First-principles data

r2SCAN gives TiMo2B6 (R-3m, #166) an atomic volume of 8.9 Å³ per atom. r2SCAN gives Ti2SiO6 (P42/mnm) a formation enthalpy of -3.12 eV per atom. LDA predicts that spinel CuTi2S4 (Fd-3m) has a formation enthalpy of -1.28 eV per atom. r2SCAN+U predicts that LiCo2O4 (C2/c, #15) has a formation enthalpy of -1.40 eV per atom. r2SCAN gives Ac2SnO2S3 (Pnma) a proportion of oxygen p states at the valence band edge of 29 %. r2SCAN predicts that Mn5Rh4Te5 (I-4, #82) has an atomic volume of 20.1 Å³ per atom. PBE gives CeRh3 (Pm-3m, #221) a B0 of 171 GPa. r2SCAN+U gives MnFeP2O7 (P1, #1) a formation enthalpy of -2.34 eV per atom. r2SCANh predicts that BaGa2GeSe6 (BGGSe) (P1, #1) has a computed Eg of 2.96 eV. When BaGa2GeSe6 (alloy, R3) is measured, the band gap is 2.22 eV. r2SCAN predicts that Mn2Se2S (C2/m) has a net magnetic moment μ of 1.60 Bohr magnetons per atom. r2SCAN+U predicts that CaMnO2Cl (Cmcm, #63) has a crystallographic density Dx of 3.22 g/cm³. r2SCAN gives LaRhTe (F-43m, #216) a crystallographic density Dx of 8.00 g/cm³, a decomposition energy ΔEd (compound minus competing phases) of 23 meV/atom and a cohesive energy per atom of 5.14 eV per atom. HSE06 predicts that BaYCuS3 (Cmcm, #63) has a computed smallest valence-to-conduction band separation at the same k-point of 2.37 eV. r2SCAN predicts that LaMg2Ni9 (R-3m, #166) has a maximum local magnetic moment of 0.45 μ_B, a spontaneous magnetization of 0.23 T and a Fermi-level spin polarization magnitude of 50 %. a learned potential, on a structure that the potential relaxed and DFT didn't gives Be2VN3 (P-3m1, #164) a volume of the MLFF-optimized structure without DFT optimization of 7.99 Å³ per atom, an energy of formation ΔEf from a machine-learned interatomic potential at the geometry optimized with that potential rather than DFT of -0.836 eV per atom and a MLP-predicted formation energy with respect to competing phases for a structure relaxed by the MLP only, without DFT of 250 meV/atom. r2SCAN predicts that KFe3SiO7 (P312, #149) has a computed Eg of 1.54 eV. r2SCAN gives Na2GeIrO6 (R3) a crystallographic density Dx of 5.70 g/cm³, a decomposition energy ΔEd (compound minus competing phases) of 8 meV/atom and a cohesive energy per atom of 4.47 eV per atom. PBE predicts that GdSc2O4 (Cmcm, #63) has a maximum local magnetic moment of 6.67 μ_B, a spontaneous magnetization of 0.00 T, a Fermi-level spin polarization magnitude of 0.0 % and an energy of the lowest non-ferromagnetic order relative to the ferromagnetic state of -5 meV per magnetic atom. PBE gives LiTlS2 (I-42d, #122) a crystallographic density Dx of 4.68 g/cm³, a decomposition energy ΔEd (compound minus competing phases) of 4 meV/atom and a cohesive energy per atom of 3.07 eV per atom. RPBE gives LiSr2FeN2 (P42/mnm) (compare: mixture) a bandgap computed using the RPBE functional of 0.41 eV. r2SCAN+rVV10 predicts that Ca2BiVO6 (Cmc21, #36) has a crystallographic density Dx of 5.02 g/cm³, a decomposition energy ΔEd (compound minus competing phases) of -41 meV/atom and a cohesive energy per atom of 5.65 eV per atom. Boltzmann equation in PET-MAD, on a structure that the potential relaxed and DFT didn't predicts that RbSc2Cl2F5 (I4/mmm, #139) (temperature: 200) has a directionally averaged lattice contribution to the thermal conductivity at 200 K (MLFF + BTE) of 3.20 W/m-K, a largest principal value of the lattice thermal conductivity tensor at 200 K (machine learning interatomic potential, phonon BTE) of 4.69 W/m-K, a Tr(κL)/3 of the isotope-pure crystal at 200 K from the phonon Boltzmann equation with an ML interatomic potential of 3.22 W/m-K, a mean frequency-normalised phonon linewidth at 200 K from MLIP-based Boltzmann transport of 4.4 %, a coherence fraction κC/κL at 200 K (MLIP, BTE) of 7 % and a MLIP-BTE ratio of four-phonon to total scattering for heat-conducting modes at T = 200 K of 12 %. HSEsol gives AlBS3 (P-1, #2) an atomic volume of 19.6 Å³ per atom. r2SCAN gives Cs2BeF4 (cesium tetrafluoroberyllate) (Pnma, #62) an atomic volume of 19.1 Å³ per atom.